- Sm3Si6N11 (P4bm): at 0 K, r2SCAN maximum clamped Pockels coefficient r^S 1.90 pm/V, maximum clamped electro-optic figure of merit n³r/ε (ε along the field) 1.96 pm/V, highest clamped EO figure of merit n³r 21.8 pm/V
- CoFe₂S₃ (Imm2, #44): DFT-r2SCAN enthalpy of formation -0.50 eV atom⁻¹
- Ni₈BeGe₃ (Pm, #6): DFT-r2SCAN magnetization M 0.00 μ_B/atom
- ZnAl2ZrN4 (Pc): DFT-r2SCAN magnetization M 0.00 μ_B/atom
- Pt₂TiO₆(033̄2) surface (P321, #150): r2SCAN+U surface energy σ 1.65 J m-2
- CaPd₃O₆ (Cmmm, #65), temperature: 300: Boltzmann equation in PET-MAD, on a structure that the potential relaxed and DFT didn't MLIP-BTE fraction of phonon thermal conductivity arising from intermode tunneling at room temperature 0.89 %, MLIP-BTE ratio of four-phonon to total scattering for heat-conducting modes at room temperature 5.0 %, phonon mean free path at 50% cumulative lattice thermal conductivity at room temperature (BTE, machine-learning potential) 109.5 nm, BTE-calculated a-axis lattice thermal conductivity κL at room temperature using a machine learning potential (MLP) 30.55 W m⁻¹ K⁻¹, bb component of the lattice thermal conductivity tensor at room temperature (BTE with MLIP force constants) 23.02 W m⁻¹ K⁻¹, c-axis phonon thermal conductivity κph at room temperature (Boltzmann transport equation, MLFF) 33.49 W m⁻¹ K⁻¹
- MgZnO₂ (Cmmm, #65): DFT-r2SCAN ρ 4.10 g/cm3, energy relative to competing phases 83 meV atom⁻¹, cohesive energy (E_coh) 4.44 eV atom⁻¹
- InNbS₂ (P6̄m2, #187): DFT-r2SCAN modulus of elasticity in shear 33 GPa, elastic modulus (E) 83 GPa
- AlSi₂C₂N (P6₃mc, #186), temperature: 300: DFT-HSE06 maximum directional lattice thermal conductivity κ_lat at room temperature (BTE with HSE06 force constants) 347.82 W m⁻¹ K⁻¹, κL,avg (300 K, isotopically pure, BTE, HSE06) 316.60 W m⁻¹ K⁻¹, 4-phonon scattering normalised by total scattering for heat-transporting modes at room temperature (phonon Boltzmann equation, HSE06 hybrid DFT) 1.5 %, HSE06 BTE mean free path Λ50 at 50% thermal conductivity accumulation at room temperature 437.4 nm, a-axis lattice thermal conductivity at room temperature (BTE, HSE06) 347.82 W m⁻¹ K⁻¹, b-axis lattice thermal conductivity at room temperature (HSE06, phonon BTE) 347.82 W m⁻¹ K⁻¹
- TlAgZn₂As₂Se₄S₂(101) surface (I222, #23): DFT-r2SCAN IP 5.56 eV
- CrVON (Pmm2, #25): DFT-r2SCAN modulus of elasticity in shear 130 GPa, elastic modulus (E) 326 GPa
- Sc5NbN6 (C2/m): DFT-r2SCAN enthalpy of formation -2.05 eV atom⁻¹
- γ-MoC (P-6m2): DFT-PBEsol square-wire resistivity ρ (w = 8 nm, T = 300 K) 19.2 micro-ohm cm
- tetragonal Mo₅Si₃: DFT-r2SCAN volume 14.2 Å³ per atom; vs measured: volume 14.17 Å³/atom (diffraction)
- Ca₃YPd₄(321) surface (Im3̄m, #229): DFT-r2SCAN surface energy σ 0.90 J m-2
- Ta₃In₅Pb₂Bi₅ (P4/nmm, #129): DFT-r2SCAN ρ 9.68 g/cm3, energy relative to competing phases 98 meV atom⁻¹, cohesive energy (E_coh) 3.49 eV atom⁻¹, Fermi-level density of states 0.47 per eV per atom